Computed values

Crystal, Symmetry, lab value, Method, Refractive index in the long-wavelength limit, ε∞, Index of refraction at 589 nm, Long-wavelength birefringence, Optical anisotropy Δn (589 nm), Constringence
monoclinic CsGaO4Ti, "Cm, monoclinic", "CsGaO4Ti (alloy, Pbcm): refractive index = 1.75 (at 589 nm, least principal value, immersion)", r²SCAN shifted to the HSE06 gap, 1.72, 2.97, 1.75, 0.025, 0.026, 39